Crystal; Space group; System; Functional; V/N [A^3/atom]; lab value
TiNiCuAl; #216; -0.5% biaxial strain in the (001) plane; optB86b-vdW; 12.9; -
Ga4AlN2P3; #160; -; HISS; 16.2; -
aluminum monoxycarbide; #166; at 12 GPa; GGA-PBEsol; 9.4; -
Y2PtPdP2; #187; -; PET-OMat-S (machine-learned potential); 19.1; -
V4Nb; #166; -; GGA-PBEsol; 13.9; -
niobium diphosphide; #12; -; GGA-PBEsol; 15.6; -
MgSn2P2; #36; -; optB88-vdW; 25.7; -
CsKCd2AsP; #12; -; GGA-PBEsol; 30.4; -
SnSiO4; P2221; -; GGA-PBEsol; 17.8; -
VCrNi8; #83; -1.2% biaxial strain in the (001) plane; HSE; 10.5; -
Hg4SSeTe2; #156; -; TM; 31.1; -
Ti3MoRh2; #123; -; PET-OMat-S (machine-learned potential); 15.2; -
Y2In; P63/mmc; +1.2% uniaxial strain along [1-100]; r2SCAN+SOC; 28.5; unstrained Y2In (P63/mmc): volume = 28.26 Å³/atom (diffraction)
BeZn2STe2; #186; +3% biaxial strain in the (11-20) plane; r²SCAN; 24.6; -
vanadium ditelluride; #160; -; r2SCAN+rVV10; 26.0; VTe2 (C2/m): volume = 24.47 Å³/atom (diffraction)
Si2CN4; Aea2; +0.5% biaxial strain in the (001) plane; SevenNet-0+D3(BJ) (machine-learned potential); 13.4; -